Simulation summary

At the PET-OMat-S (machine-learned potential) level, CsRb3Ga4S8 [No. 5] shows an average volume per atom of 31.2 Å³ per atom.

At the r2SCAN+rVV10 level, the (1 0 0) surface of Cu2As [No. 129] (t_film = 7.5 Å) (remark: doubtful: it includes the strain energy of another functional's geometry) shows a surface energy per unit area of 1.18 J m⁻².

According to GFN1-xTB (tight binding), Sn2Ge3Si3 [No. 8] has a polycrystalline shear modulus in the Voigt-Reuss-Hill approximation of 27.44 GPa, an isotropic Young's modulus in the Voigt–Reuss–Hill (VRH) scheme of 72.98 GPa, a ν_H of 0.330 and a Vickers hardness (empirical model) of 4.144 GPa.

At the DFT (LDA) level, a 2D sheet of Sb4SSe2Te3 (remark: doubtful) shows an electron affinity χ of 4.84 eV.

According to DFT-r2SCAN, Sc4AlInN6 [No. 65] (remark: doubtful) has a hole effective mass (harmonic mean over directions) of 0.509 m_e.

At the MACE-MPA-0+D3(BJ) (machine-learned potential) level, rocksalt AgCl shows an average volume per atom of 21.1 Å³ per atom. When it is measured, the volume is 21.33 Å³/atom (diffraction).

According to DFT-PBEsol, the neutral Sn vacancy (V(Sn)) (site 2 of 3) in GeSiCSn [No. 156] (supercell of 36 atoms) has an electronic density of states near the Fermi level (within about 0.4 eV) of 0.144 states/eV per atom.

According to optB88-vdW, a slab model of the (001) surface of Ta2VC3 (around 14 Å thick, {110} surface in the parent cubic setting, substitutional Mo on the outermost Ta sites) has an E_vac − E_F of 4.65 eV.

At the DFT (LDA) level, the (110) surface of zinc-blende InP [F-43m] (12.5 Å film) shows an electron affinity χ of 4.26 eV. As measured, it has an electron affinity of 4.4 eV ((110) face, derived from the photoelectric threshold).

According to DFT-PBEsol, neutral H in an interstitial position (H(i)) in TlGaPAs [No. 160] (supercell of 28 atoms) has a maximum change in position of a host atom of 0.401 angstrom.

According to DFT-PBE, a neutral N-on-C antisite in Zr3CN2 [P-3m1] (24-atom cell) has an average outward movement of the atoms coordinating the defect site of 0.011 angstrom and a maximum change in position of a host atom of 0.023 angstrom.

According to DFT-PBEsol, an Al-for-Ge substitution (Al(Ge)) (next to 2 S and 1 Se) in a sheet of Ge2SSe (with 6.25% aluminum) (remark: doubtful) has an E_vac − E_F of 4.05 eV.

According to DFT-PBEsol, the (0001) surface of Fe2O3 [No. 167] (t_film = 6.6 Å) has an E_vac − E_F of 4.09 eV. Experiment gives Fe2O3 (α, R-3c) a work function of 4.5 eV (single crystal, (0001) face, ion-bombarded surface).

According to DFT-PBE, the (0001) surface of C40 TaSi2 [No. 180] (t_film = 13.1 Å) (remark: doubtful: it includes the strain energy of another functional's geometry) has a surface energy per unit area of 2.38 J m⁻².

According to DFT-PBEsol, the (11-20) surface of LiGaTe2 [No. 160] (t_film = 6.5 Å) has an average nearest-neighbour interatomic distance of 2.562 angstrom, a slab thickness between the outermost nuclei of 5.216 angstrom and a minimum nearest-neighbour distance of 2.464 angstrom.

At the r2SCAN+rVV10 level, the (0 1 0) surface of InGaAlP3 [No. 44] (t_film = 4.0 Å) shows an ionization potential of 5.74 eV.